DFT results

We ran MACE-MPA-0 (machine-learned potential) on Ba2 O6 Pb1 Ti1 (P4/mmm) (remark: without LO-TO splitting) and found that its maximum zone-center phonon frequency (no LO-TO splitting) is 643 cm^-1.

When Li2 Nb1 O6 Ta1 (P4/m) (at a pressure of 10 GPa) is calculated with DFT-PBE, the unit cell dimension a is 5.296 Å, the c-axis length is 3.887 Å, the mass per unit volume is 5.845 g/cc, the ⟨d$_{NN}$⟩ is 2.027 Å, the shortest Ta–X distance (X in the first shell) is 1.943 Å and the maximum first-shell Ta–neighbour separation r$_{max}$ is 1.971 Å.

We ran MACE-MPA-0 (machine-learned potential) on Fe2 Pd1 Pt1 (P4/mmm) and found that its mean atomic volume is 14.1 Å³ per atom.

When Ag1 Pt1 Sn2 (P$\bar{3}$m1) is calculated with PET-OMat-S (machine-learned potential), the single-crystal elastic constant C44 is 26.82 GPa, the VRH Poisson's ratio is 0.370, the speed of sound (longitudinal, polycrystalline) is 3.063 km s⁻¹, the polycrystalline shear wave velocity is 1.391 km s⁻¹ and the θ$_{D}$ from elastic constants is 165.0 K.

When Hf2 O16 Si4 Sn1 Zr1 (Immm) ((001)-plane biaxial strain: -3.6%) is calculated with DFT-PBE (remark: doubtful), the hole eff. mass (directional harmonic avg.) is 1.631 m_0.

We ran DFT-r2SCAN on Cd1 Hg3 Mg2 O6 (R3) and found that its calculated VBM–CBM gap is 0.00 eV.

We ran DFT-PBEsol on Ge1 Si3 Ta1 Zr3 (Pmm2) and found that its calculated VBM–CBM gap is 0.00 eV.

We ran DFT-PBEsol on Nb1 Ta1 W2 (C2/m) and found that its mean atomic volume is 16.5 Å³ per atom.

We ran DFT-HSE06 on Ge3 Hf3 N8 (Cc) and found that its calculated E$_{g}$^dir is 3.521 eV.

We ran DFT-PBE on In7AlP2As6 (Pm) (at 6 GPa) and found that its mean atomic volume is 25.5 Å³ per atom.

We ran DFT (LDA) on S (P3$_{1}$21) and found that its mean atomic volume is 20.9 Å³ per atom. In experiments on S (Fddd), the volume is 25.52 Å³/atom (diffraction).

We ran GFN1-xTB (tight binding) on Ge5 Sn1 (C2/m) ((001)-plane biaxial strain: -0.5%) and found that its strain energy is 0.437 meV per atom and its avg. in-plane stress (+ = tension) is -0.555 GPa.